BaLa (space group P-3m1), on the lattice of BaSr | r2SCAN (remark: doubtful) | electrical resistivity at 300 K 240.9 μΩ-cm
monoclinic Mg2PdAuAl (space group No. 15) | OFR2 | E_form -0.55 eV per atom
Zr3Ti6CN2 (space group C2/m) | MS-PBEl | E_form -0.81 eV per atom
β-TeO3, at 2 GPa | r2SCAN | bulk modulus 124 GPa
tetragonal LaYH4 (space group No. 123), 1 + 1 superlattice | PBEsol | electrical resistivity at 300 K 17.7 μΩ-cm
cubic Al3Y (space group No. 221), on the lattice of Mg3Y | HSE12 | lowest zone-center optical phonon frequency (negative if imaginary) 55.50 cm⁻¹
orthorhombic YSc2GaN4 (space group No. 25), on the lattice of YIn2GaN4 | PBEsol | computed E_gap 2.32 eV
hexagonal NbW4TiC6 (space group No. 187) | PBEsol | computed E_gap 0.00 eV
rhombohedral PdSnTe2 (space group No. 166) | WC (remark: without LO-TO splitting) | ω_max(Γ) 141 cm⁻¹
orthorhombic ordered KNa0.5Li0.5Te0.25Se0.75 (space group No. 42) | PET-OMat-S (machine-learned potential) | E_form -1.11 eV per atom
Sc6CoPtCu4 (space group C2/m) | SevenNet-l3i5 (machine-learned potential) | E_form -0.48 eV per atom
tetragonal Si2GeC (space group No. 115) | PBEsol | density of states within about 0.4 eV of the Fermi energy 0.196 states/eV per atom
tetragonal BaS2 (space group No. 140), +1% biaxial strain in the (001) plane | vdW-DF2 | volume 30.0 Å³ per atom [experiment: unstrained BaS2 (C2/c): volume 29.04 Å³/atom (diffraction)]
rhombohedral CdZn2In2O6 (space group No. 160), +1.5% biaxial strain in the (11-20) plane | HSE06 (remark: without LO-TO splitting) | ω_max(Γ) 684 cm⁻¹
monoclinic VZn (space group No. 11) | HSE06 | volume 13.6 Å³ per atom
NO2 (space group P-1) | r2SCAN+D3(BJ) | computed Eg (direct) 2.848 eV